First-principles data

HgS (P6<sub>3</sub>mc), Bi incorporated on the S sublattice (Bi<sub>S</sub>) (site 1 of 2), (0001)-oriented, in-plane biaxial strain of +0.75%, 1 of 16 sites doped; MS2 (remark: doubtful: the moment doesn't fit the electron count, so bands are partly filled on this k-mesh); net μ<sub>spin</sub> per cell 0.653 μ_B; maximum site-projected spin moment 0.154 μ_B
β-Si<sub>3</sub>N<sub>4</sub> (P6<sub>3</sub>/m), (0001) surface plane, 7.3 Å thick; DFT-HSE06; calculated smallest direct gap 3.215 eV [lab value: bulk Si3N4 (cubic spinel, Fd-3m): band gap = 4.8 eV (powder, soft X-ray absorption and emission spectroscopy)]
Li<sub>2</sub>TaNbO<sub>6</sub> (R3), neutral Li vacancy (V<sub>Li</sub>) (site 2 of 2), supercell size: 40 atoms; DFT-PBE; net μ<sub>spin</sub> per cell 1 μ_B; maximum site-projected spin moment 0.133 μ_B
NiCu<sub>2</sub>Al (F-43m), (110) surface plane, 10.1 Å thick; DFT-PBEsol; work function Φ 4.9 eV